Computed values

| compound | case | functional | result | measured |
|---|---|---|---|---|
| TiZnGa | (11-20) film, about 8 Å thick | HSE06 | theoretical band gap 0.00 eV | - |
| rhombohedral perovskite lanthanum gallium oxide | yttrium on the lanthanum site, 1 of 6 replaced | HISS | theoretical largest eigenvalue gap in the neighborhood of the Fermi level 6.848 eV; theoretical energy gap between occupied and unoccupied states 6.848 eV | undoped LaGaO3 (Pnma): band gap 4.4 eV |